First-principles data

Within PBE+D3(BJ), rhombohedral Sb2SSeTe (R3m) is found to have an elastic stiffness constant C13 of 26.21 GPa, an elastic stiffness constant C33 of 49.06 GPa, an elastic stiffness constant C44 of 31.36 GPa and an isotropic Poisson ratio (VRH) of 0.240.
cubic ZnHfF6 (Fm-3m) was studied in SevenNet-l3i5 (machine-learned potential), where its bulk modulus equals 87 GPa.
cubic SrTiO3 (Pm-3m) (+2% uniaxial strain along [001]) was studied in vdW-DF, where its average electron effective mass equals 0.62 mₑ. In the lab, SrTiO3 (Pm-3m) shows an electron mass of 1.8 mₑ (roughly, a density-of-states mass, at light doping, below 9 K, from the electronic specific heat, on Nb-doped single crystals).
Within PBE, orthorhombic ordered GaP0.25Sb0.75 (Amm2) (fixed Ga4AsSb3 cell) is found to have a mean nearest-neighbour (NN) spacing of 2.571 Å and an average distance from the P site to its 4 nearest neighbors of 2.520 Å.
Within PBE+D3(BJ), monoclinic ordered SnS1.25Se0.75 (Pm) is found to have a theoretical E_gap of 0.7 eV. Experimentally, SnS1.25Se0.75 (alloy, P-3m1) has an optical gap of 1.71 eV (300 K, piezoreflectance).
tetragonal IrRh (P4/mmm) ((001) plane strained biaxially by -2.25%) was studied in PBE, where its lowest Γ-point phonon frequency excluding acoustic modes (imaginary reported as negative) equals 162.9 cm-1.
triclinic Ga8SnGeO16 (P-1) (-3% biaxial (010) strain at constant perpendicular cell length) was studied in PBEsol (remark: doubtful: two programs disagree under PBEsol), where its total energy per atom referenced to zero strain equals 29.12 meV per atom.
GaAlPAs (Pmm2) (-2.4% uniaxial strain along [010]) was studied in PET-OMAD-S (machine-learned potential), where its cell volume per atom equals 21 Å3/atom.
Within MACE-MPA-0 (machine-learned potential), cubic Pb2TiReO6 (Fm-3m) is found to have a bulk modulus of 167 GPa.
rhombohedral La4Zr3O12 (R-3) ((0001) plane strained biaxially by +0.5%) was studied in PBEsol, where its directionally averaged hole effective mass (harmonic mean) equals 1.087 mₑ, its total energy per atom referenced to zero strain equals 0.687 meV per atom and its mean in-plane stress σ∥ (positive = tensile) equals 1.721 GPa.
tetragonal ordered GaP0.5Sb0.5 (P-4m2) was studied in r2SCAN, where its E_f equals -0.3 eV per atom.
Within PBEsol, monoclinic HfZrSn2S8 (C2/m) (-0.5% [010] uniaxial strain) (remark: doubtful: the gap is so narrow that the bands may be inverted) is found to have a directionally averaged hole effective mass (harmonic mean) of 0.621 mₑ.
orthorhombic ordered YMg1.5Cd2.5 (Amm2) was studied in PBEsol, where its E_f equals -0.1 eV per atom.
Within AM05, cubic NiTiSb (F-43m) is found to have a theoretical E_gap of 0.0 eV.
Within PBEsol, half-Heusler TiPtSn (F-43m) ((001) plane strained biaxially by -1.5%) (remark: without LO-TO splitting) is found to have a highest phonon wavenumber at q = 0 (without LO–TO splitting) of 230 cm-1.
rhombohedral HgMgSeTe (R3m) was studied in LDA (remark: doubtful: the gap is so narrow that the bands may be inverted), where its average electron effective mass equals 0.04 mₑ.
Within revPBE+D3(BJ), monoclinic Zn4SSeTe2 (Pm) is found to have an E_f of -0.5 eV per atom.
Within PET-OMat-S (machine-learned potential), TaNb2C3 (P-6m2) is found to have a cell volume per atom of 12 Å3/atom.
Mg3ZnO4 (C2/m) (-3.6% biaxial strain in the (001) plane, other dimensions held) was studied in PBEsol (remark: doubtful), where its directionally averaged hole effective mass (harmonic mean) equals 1.496 mₑ.
Within r2SCAN, hexagonal Cs2KMn2F9 (P63/mmc) is found to have a largest on-site spin moment of 3.770 μB.
orthorhombic HfTa2Nb2C5 (Imm2) ((001) plane strained biaxially by +1%) was studied in PET-OMAD-S (machine-learned potential), where its total energy per atom referenced to zero strain equals 3.522 meV per atom and its mean in-plane stress σ∥ (positive = tensile) equals 4.997 GPa.
trigonal BaSiSb2 (P3m1) was studied in MACE-MPA-0 (machine-learned potential), where its E_f equals 0.0 eV per atom.
monoclinic Mg2GeTiO6 (Cc) (fixed Mg2GeSiO6 cell) was studied in MS2, where its theoretical lowest direct band-gap energy E_dir equals 4.316 eV.
corundum-type rhodium(III) oxide ((10-10) plane strained biaxially by -0.75%) was studied in PBE, where its cell volume per atom equals 11 Å3/atom.
WC-type zirconium monotelluride was studied in PBE, where its mean magnitude of the group velocity on the Fermi surface equals 2.744 10⁵ m/s.
Within PBEsol, Pb2SSe (P2/m) (+1% biaxial strain in the (010) plane) is found to have a total energy per atom referenced to zero strain of 1.714 meV per atom and a mean in-plane stress σ∥ (positive = tensile) of 1.005 GPa.
rhombohedral BiRuO3 (R3c) ((0001) plane strained biaxially by +2%) was studied in WC, where its DOS within ~0.2 eV of EF equals 0.617 states/eV per atom.
A 2D sheet of InGe2SbS5 was studied in LDA, where its average electron effective mass equals 0.23 mₑ.
Within MACE-MPA-0 (machine-learned potential), trigonal TaZrN2 (P3m1) (remark: doubtful: it relaxed to a cell whose proportions differ from the given one's by over 8%; without LO-TO splitting) is found to have a highest phonon wavenumber at q = 0 (without LO–TO splitting) of 417 cm-1.
Within PBEsol, spinel MgNi2O4 (FM) is found to have an E_f of -1.4 eV per atom.
BaLiAgGeSe4 (I-4) was studied in HSE06@PBE, where its theoretical lowest direct band-gap energy E_dir equals 1.488 eV.
tetragonal MnPtGe (P42/mmc) was studied in r2SCAN, where its DOS within ~0.2 eV of EF equals 0.351 states/eV per atom, its spin polarisation near the Fermi level equals 3.70 % and its largest on-site spin moment equals 4.149 μB.